First-principles data

Task: estimate the DFT (PBEsol) result for the (100) RuAsN surface (Pmn2$_1$) (thickness t = 8.5 Å).
Answer: ⟨d$_{NN}$⟩ 1.941 Å, vertical distance between the film's topmost and bottommost nuclei 7.291 Å and minimum atomic pair distance r$_{min}$ 1.884 Å

Q: What does PW91 give for the (11-20) surface of delta-WN (P-6m2) (8.6 Å film)?
A: The calculated band gap E$_g$ is 0.00 eV.

Q: What does PET-OMat-S (machine-learned potential) give for the (10-10) surface of delafossite AgCrO2 (R-3m) (5.2 Å film) (remark: not the ground state)?
A: The surface energy is 1.65 J/m^2.

Q: What does DFT (r2SCAN) give for Ge$_3$Si (R$\bar{3}$m)?
A: The calculated maximum bandgap in the neighbourhood of the Fermi energy is 0.524 eV and the calculated electronic gap between occupied and empty levels is 0.524 eV.

Task: estimate the hybrid DFT (HSE06) result for a (11$\bar{2}$0)-oriented surface of lanthanum copper oxysulfide (LaCuOS) (P$\bar{6}$m2) (thickness t = 4.0 Å).
Answer: calculated direct gap E$_g$,dir 3.236 eV
In the lab, bulk LaCuOS (P4/nmm) shows an optical gap of 3.1 eV (reflectivity).

Q: What does MACE-MPA-0 (machine-learned potential) give for bismuth selenide iodide (BiSeI) (Pnma)?
A: The formation energy is -0.52 eV atom⁻¹.
Measurements on it find a formation enthalpy of -102.4 kJ/mol (powder, 298 K, EMF with an ionic-liquid electrolyte).

Q: What does DFT (PBE) give for a substitutional N impurity at the O site (site 4 of 4) in MgZn$_3$O$_4$ (Pm) (6.25% N doping)?
A: The calculated electronic gap between occupied and empty levels is 0.150 eV.

Task: estimate the PBE+rVV10L result for Sc$_2$GaAlO$_6$ (R3).
Answer: m$_e$* 0.59 m₀

Task: estimate the DFT (r2SCAN) result for a free-standing 2D crystal of W$_2$MoReSe$_7$S (remark: doubtful: a missing or small moment may come from starting with too little spin, or none).
Answer: DOS within ~0.4 eV of E$_F$ 0.350 states/eV per atom

Task: estimate the DFT (PBEsol) result for a neutral Y vacancy in LaYAl2O6 (Imm2) (40-atom cell, from the pure elements).
Answer: E$_{form}$ 12.30 eV

Q: What does PET-OMat-S (machine-learned potential) give for the (001) Pt$_2$Ni$_3$ surface (C2/m) (thickness t = 12.4 Å)?
A: The surface energy is 2.14 J/m^2.

Task: estimate the revPBE+U result for gamma-CuBr (F-43m).
Answer: calculated direct gap E$_g$,dir 1.441 eV
Experiment gives CuBr (F-43m) a band gap of 3.07 eV (1.6 K).

Task: estimate the r2SCAN+D3(BJ) result for the (11-20) surface of KYS2 (R-3m) (8.1 Å film).
Answer: surface energy 0.88 J/m^2

Task: estimate the SCAN result for the (11$\bar{2}$0) Hg$_2$SeTe surface (P3m1) (thickness t = 4.6 Å).
Answer: EA 3.93 eV

Q: What does DFT (r2SCAN) give for the (100) surface of Ni3IrGe2Si2 (I4mm) (6.9 Å film)?
A: The workfunction is 4.77 eV.

Task: estimate the DFT (PBEsol) result for the (100) IrPdGe surface (P4/nmm) (thickness t = 7.8 Å) (remark: doubtful: it includes the strain energy of another functional's geometry).
Answer: surface energy 1.61 J/m^2